At the r²SCAN level, Zn2InSbO6 (R3) shows an elastic modulus c15 of -8.1 GPa.

At the r²SCAN level, Cu4ZrS4 (I-42m) shows an elastic modulus c11 of 132 GPa, an elastic modulus c12 of 51.0 GPa, an elastic modulus c13 of 62.4 GPa, an elastic modulus c33 of 111 GPa, an elastic modulus c44 of 34.0 GPa and an elastic modulus c66 of 46.9 GPa.

At the r²SCAN level, mercury hydroxyfluoride (P212121) shows an elastic modulus c11 of 69.5 GPa, an elastic modulus c12 of 34.3 GPa, an elastic modulus c13 of 39.0 GPa, an elastic modulus c22 of 47.3 GPa, an elastic modulus c23 of 31.5 GPa and an elastic modulus c33 of 106 GPa.

At the r²SCAN level, Mg2HgS3 (Fdd2) shows an elastic modulus c44 of 27.8 GPa, an elastic modulus c55 of 27.9 GPa and an elastic modulus c66 of 10.3 GPa.

According to r²SCAN+rVV10 and r²SCAN, AlSe (P-6m2) has an elastic modulus c11 of 101 GPa, an elastic modulus c12 of 27.8 GPa, an elastic modulus c13 of 9.4 GPa, an elastic modulus c33 of 31.9 GPa and an elastic modulus c44 of 8.3 GPa.

According to r²SCAN, CaZrSi2O7 (C2) has an elastic modulus c46 of 23.6 GPa.

At the r²SCAN+rVV10 and r²SCAN level, Ge(BF4)2 (C2) shows an elastic modulus c44 of 13.2 GPa, an elastic modulus c55 of 27.5 GPa, an elastic modulus c66 of 10.1 GPa, an elastic modulus c15 of 6.9 GPa, an elastic modulus c25 of -3.4 GPa and an elastic modulus c35 of 8.7 GPa.

At the r²SCAN level, Sr2Zn2O2SeS (P3m1) shows an elastic modulus c11 of 117 GPa, an elastic modulus c12 of 52.5 GPa, an elastic modulus c13 of 43.1 GPa, an elastic modulus c33 of 91.0 GPa, an elastic modulus c44 of 33.2 GPa and an elastic modulus c14 of 1.5 GPa.

According to r²SCAN, SrZnOSe (Cmc21) has an elastic modulus c44 of 24.4 GPa, an elastic modulus c55 of 20.4 GPa and an elastic modulus c66 of 38.8 GPa.

According to r²SCAN+rVV10 and r²SCAN, selenium monosulfide (C2) has an elastic modulus c46 of -0.1 GPa.

At the r²SCAN level, SrCa(O2)2 (C2) shows an elastic modulus c11 of 151 GPa, an elastic modulus c12 of 68.2 GPa, an elastic modulus c13 of 74.4 GPa, an elastic modulus c22 of 121 GPa, an elastic modulus c23 of 48.2 GPa and an elastic modulus c33 of 136 GPa.

At the r²SCAN and HSE06 level, BaCuTe2O7 (Ama2) shows an elastic modulus c11 of 253 GPa, an elastic modulus c12 of 58.5 GPa, an elastic modulus c13 of 63.9 GPa, an elastic modulus c22 of 96.8 GPa, an elastic modulus c23 of 31.1 GPa and an elastic modulus c33 of 260 GPa.

At the r²SCAN level, NaI3O8 (P-4) shows an elastic modulus c11 of 37.3 GPa, an elastic modulus c12 of 9.3 GPa, an elastic modulus c13 of 9.8 GPa, an elastic modulus c33 of 35.5 GPa, an elastic modulus c44 of 8.1 GPa and an elastic modulus c66 of 17.4 GPa.

According to r²SCAN+rVV10 and r²SCAN, β-AgI (P63mc) has an elastic modulus c11 of 37.0 GPa, an elastic modulus c12 of 30.1 GPa, an elastic modulus c13 of 28.3 GPa, an elastic modulus c33 of 42.7 GPa and an elastic modulus c44 of 3.3 GPa. Experimentally, it has a C11 of 29.3 GPa (β, single crystal, 298 K, constant electric field), a C12 of 21.3 GPa (wurtzite, 298 K), a C13 of 19.6 GPa (wurtzite, 298 K), a C33 of 35.4 GPa (β, single crystal, 298 K, constant electric field) and a C44 of 3.73 GPa (295 K).

According to r²SCAN+rVV10 and r²SCAN, diindium pentatelluride(I) (Cc) has an elastic modulus c44 of 8.3 GPa, an elastic modulus c55 of 8.7 GPa, an elastic modulus c66 of 12.1 GPa, an elastic modulus c15 of 2.9 GPa, an elastic modulus c25 of 1.1 GPa and an elastic modulus c35 of 1.1 GPa.

At the r²SCAN and HSE06 level, Sr2CuSi2O7 (P-421m) shows an elastic modulus c11 of 170 GPa, an elastic modulus c12 of 83.7 GPa, an elastic modulus c13 of 59.1 GPa, an elastic modulus c33 of 139 GPa, an elastic modulus c44 of 36.6 GPa and an elastic modulus c66 of 58.2 GPa.

At the r²SCAN+rVV10 and HSE06 level, C13H14Cl2CoN2 (Imm2) shows an elastic modulus c44 of 12.2 GPa, an elastic modulus c55 of 7.5 GPa and an elastic modulus c66 of 6.9 GPa.

At the r²SCAN level, tantalum oxide phosphate (Cc) shows an elastic modulus c11 of 319 GPa, an elastic modulus c12 of 68.3 GPa, an elastic modulus c13 of 124 GPa, an elastic modulus c22 of 59.3 GPa, an elastic modulus c23 of 18.7 GPa and an elastic modulus c33 of 208 GPa.

At the r²SCAN+rVV10 and r²SCAN level, defect chalcopyrite CdGa2Se4 (I-4) shows an elastic modulus c16 of -1.2 GPa.

At the PBEsol+U level, CaNb3O8 (Cm) shows an elastic modulus c11 of 223 GPa, an elastic modulus c12 of 96.2 GPa, an elastic modulus c13 of 91.6 GPa, an elastic modulus c22 of 292 GPa, an elastic modulus c23 of 70.8 GPa and an elastic modulus c33 of 264 GPa.

According to r²SCAN, Ca4Al2Si2O11 (C2) has an elastic modulus c44 of 75.9 GPa, an elastic modulus c55 of 75.2 GPa, an elastic modulus c66 of 92.2 GPa, an elastic modulus c15 of 16.5 GPa, an elastic modulus c25 of -18.4 GPa and an elastic modulus c35 of -0.7 GPa.

According to r²SCAN+rVV10 and r²SCAN, FeTa2S6 (Cm) has an elastic modulus c11 of 187 GPa, an elastic modulus c12 of 65.3 GPa, an elastic modulus c13 of 12.2 GPa, an elastic modulus c22 of 187 GPa, an elastic modulus c23 of 10.9 GPa and an elastic modulus c33 of 44.2 GPa.

At the r²SCAN level, barium hexagallate (P63mc) shows an elastic modulus c11 of 357 GPa, an elastic modulus c12 of 167 GPa, an elastic modulus c13 of 102 GPa, an elastic modulus c33 of 266 GPa and an elastic modulus c44 of 73.0 GPa.

At the r²SCAN+rVV10 and r²SCAN level, SrCaTeSe (R3m) shows an elastic modulus c11 of 79.2 GPa, an elastic modulus c12 of 22.7 GPa, an elastic modulus c13 of 29.6 GPa, an elastic modulus c33 of 73.5 GPa, an elastic modulus c44 of 36.7 GPa and an elastic modulus c14 of 9.8 GPa.

According to r²SCAN, Ca2ZnO3 (Cmc21) has an elastic modulus c44 of 59.4 GPa, an elastic modulus c55 of 53.6 GPa and an elastic modulus c66 of 15.1 GPa.

At the r²SCAN+rVV10 and HSE06 level, Eu4OBr6 (P63mc) shows an elastic modulus c11 of 62.9 GPa, an elastic modulus c12 of 29.6 GPa, an elastic modulus c13 of 25.4 GPa, an elastic modulus c33 of 56.5 GPa and an elastic modulus c44 of 14.0 GPa.

According to r²SCAN+rVV10 and r²SCAN, Ag2CdSiTe2Se2 (C2) has an elastic modulus c11 of 54.7 GPa, an elastic modulus c12 of 37.3 GPa, an elastic modulus c13 of 34.8 GPa, an elastic modulus c22 of 58.6 GPa, an elastic modulus c23 of 43.7 GPa and an elastic modulus c33 of 68.5 GPa.

According to r²SCAN and HSE06, Gd3ScO6 (Cmc21) has an elastic modulus c44 of 49.0 GPa, an elastic modulus c55 of 54.4 GPa and an elastic modulus c66 of 39.5 GPa.

At the r²SCAN level, Cu2CdSiSe2S2 (Fmm2) shows an elastic modulus c11 of 118 GPa, an elastic modulus c12 of 42.4 GPa, an elastic modulus c13 of 62.5 GPa, an elastic modulus c22 of 130 GPa, an elastic modulus c23 of 58.5 GPa and an elastic modulus c33 of 91.1 GPa.

According to r²SCAN, Zn2Si2SbAs3 (C2) has an elastic modulus c11 of 130 GPa, an elastic modulus c12 of 50.1 GPa, an elastic modulus c13 of 33.5 GPa, an elastic modulus c22 of 113 GPa, an elastic modulus c23 of 49.8 GPa and an elastic modulus c33 of 129 GPa.

At the r²SCAN+rVV10 and r²SCAN level, MgCdSn2As4 (I-4) shows an elastic modulus c16 of 0.6 GPa.

According to r²SCAN, Pb5Zr4TiO15 (Cm) has an elastic modulus c44 of 66.3 GPa, an elastic modulus c55 of 67.2 GPa, an elastic modulus c66 of 35.9 GPa, an elastic modulus c15 of 4.5 GPa, an elastic modulus c25 of 10.1 GPa and an elastic modulus c35 of 19.3 GPa.